Calculated properties

Q: What does PBE+D3 give for α-tin(II) sulfide in Pnma?
A: The electronic dielectric constant is 16.8.
In the lab, it shows an electronic permittivity of 14 (single crystal, along c, 300 K, oscillator fit to polarised far-infrared reflectivity).

Task: estimate the BLYP result for barium nickel tantalate (Ba₃NiTa₂O₉) in P-3m1.
Answer: electronic dielectric constant 5.23

Task: estimate the r²SCAN+D3 result for rock-salt BaS in Fm-3m.
Answer: electronic dielectric constant 4.41
When it is measured, the electronic permittivity is 4.64 (rock-salt).

Q: What does HSEsol give for tetragonal barium peroxide?
A: The electronic dielectric constant is 3.31.

Task: estimate the PBEsol result for zinc chromite (ZnCr₂O₄) in Fd-3m.
Answer: electronic dielectric constant 6.42

Task: estimate the PBEsol result for sodium ditungstate (Na₂W₂O₇) in Cmce.
Answer: electronic dielectric constant 3.26

Q: What does HSEsol give for B1 sodium fluoride?
A: The electronic dielectric constant is 1.79.
In the lab, NaF (Fm-3m) shows an electronic permittivity of 1.74.

Task: estimate the PBE result for chalcopyrite zinc silicon arsenide in I-42d.
Answer: electronic dielectric constant 13.2
In the lab, ZnSiAs2 (I-42d) shows an electronic permittivity of 10.475 (along c).

Q: What does HSE06 give for B1 barium selenide (using the r2SCAN-rVV10 relaxed structure) (remark: on the structure from r²SCAN+rVV10)?
A: The electronic dielectric constant is 4.70.
When it is measured, the electronic permittivity is 4.97 (rock-salt).

Q: What does BLYP give for calcite calcium carbonate?
A: The electronic dielectric constant is 2.68.
Experiment gives it an electronic permittivity of 2.63 (in the basal plane, infrared reflectance).

Task: estimate the r²SCAN with independent particles and r²SCAN's gap result for lithium fluoride (LiF) in Fm-3m (r2SCAN-optimized structure).
Answer: electronic dielectric constant 1.98
In the lab, it shows an electronic permittivity of 1.93 (low temperature).

Q: What does PBE+D3 give for green phase Y211?
A: The electronic dielectric constant is 6.31.